Calculated properties

## MgGa₂SnN₄ in Pm, #6
DD-RSH-CAM results
computed largest energy gap near the Fermi level: 2.571 eV
computed energy gap between occupied and unoccupied states: 2.571 eV

## LiAgCl₂ in I4̄2d, #122, neutral Li vacancy defect, 32-atom supercell
HSE06 results
computed largest energy gap near the Fermi level: 3.873 eV
computed energy gap between occupied and unoccupied states: 0.000 eV
total spin moment m_s of the cell: 1 μB
largest local spin magnetic moment μ_spin: 0.142 μB

## ordered In₀.₅Al₀.₅P₀.₈₇₅As₀.₁₂₅ in P2, #3
AM05 results
computed largest energy gap near the Fermi level: 1.447 eV
computed energy gap between occupied and unoccupied states: 1.447 eV

## Ge2Sb4STe7 in Pm, neutral Sb vacancy (site 1 of 4), 28-atom cell
HSE06 results
computed largest energy gap near the Fermi level: 0.453 eV
computed energy gap between occupied and unoccupied states: 0.000 eV

## ordered In₀.₁₂₅Ga₀.₃₇₅Al₀.₅Se in P3m1, #156, neutral Ga vacancy defect (site 3 of 3), 48-atom supercell
HSE06+D3(BJ) results
computed largest energy gap near the Fermi level: 0.842 eV
computed energy gap between occupied and unoccupied states: 0.000 eV

## CrPO₅, Si substituting for P in a sheet, on 1 of 4 sublattice sites
HSE12s results
remark: doubtful: differences from other cells or methods may come from unequal k-meshes, smearings or other settings
computed largest energy gap near the Fermi level: 2.718 eV
computed energy gap between occupied and unoccupied states: 0.713 eV
largest local spin magnetic moment μ_spin: 1.058 μB

## ordered Mg₀.₂Cd₀.₈Se₀.₂Te₀.₈ in Cm, #8, As substituting for Te (site 3 of 4), on 1 of 12 sublattice sites
HSE06 results
computed largest energy gap near the Fermi level: 1.569 eV
computed energy gap between occupied and unoccupied states: 0.000 eV

## ordered Ga₀.₇₅Al₀.₂₅N in I4̄2m, #121
r²SCAN results
computed largest energy gap near the Fermi level: 2.780 eV
computed energy gap between occupied and unoccupied states: 2.780 eV
experiment: Ga0.75Al0.25N (alloy, P63mc): band gap = 3.95 eV (film, 106 nm, 300 K, spectroscopic ellipsometry)

## orthorhombic CsMnO4 in Pnma, Fe substituting for Mn, 1 in 4
DD-PBE0 results
computed largest energy gap near the Fermi level: 4.472 eV
computed energy gap between occupied and unoccupied states: 4.472 eV
total spin moment m_s of the cell: 1 μB
largest local spin magnetic moment μ_spin: 1.334 μB

## InNiF₆ in R3̄, #148
PBEsol results
computed largest energy gap near the Fermi level: 0.654 eV
computed energy gap between occupied and unoccupied states: 0.000 eV

## zinc-blende beryllium selenide, Ru substituting for Be, on 1 of 27 sublattice sites
HSE06 results
computed largest energy gap near the Fermi level: 0.469 eV
computed energy gap between occupied and unoccupied states: 0.401 eV
total spin moment m_s of the cell: 2 μB
largest local spin magnetic moment μ_spin: 1.393 μB
experiment: undoped BeSe (F-43m): band gap = 4.0 eV

## Ag₂HgSiS₄ in I4̄2m, #121
PBEsol results
computed largest energy gap near the Fermi level: 0.454 eV
computed energy gap between occupied and unoccupied states: 0.454 eV